First-principles data

| compound | symmetry | system | method | remark | result | experiment |
|---|---|---|---|---|---|---|
| VInO3 | P63/mmc | - | r2SCAN+rVV10 | - | largest spin moment on one atom 1.907 μB | - |
| Cr2KF7 | Cmmm | - | MGGAC | not the ground state | largest spin moment on one atom 2.842 μB | - |
| MoKRbCl4Br2 | C2 | +1.2% [001] uniaxial strain | HISS | - | largest spin moment on one atom 1.569 μB | - |
| UPt2Si2 | I4/mmm | - | optB88-vdW+SOC | - | largest spin moment on one atom 1.761 μB; largest orbital moment on one atom, in size 2.174 μB | UPt2Si2 (tetragonal CaBe2Ge2-type, P4/nmm): ordered moment = 1.93 μB (single crystal, for U, 2.3 K, unpolarized neutron diffraction) |
| C4H16Cl4FeN2 | P2_1/c | P = 1 GPa | LDA+U | - | largest spin moment on one atom 3.607 μB | - |
| CuNa2F4 | P2_1/c | (010) plane strained biaxially by +1.2% | DFT-r2SCAN | - | largest spin moment on one atom 0.757 μB | - |
| V2TaHfO6 | R3 | P = 5 GPa | DFT-HSE06 | - | largest spin moment on one atom 2.476 μB | - |
| V4MgCaO10 | Amm2 | - | r2SCAN+rVV10 | - | largest spin moment on one atom 0.784 μB | - |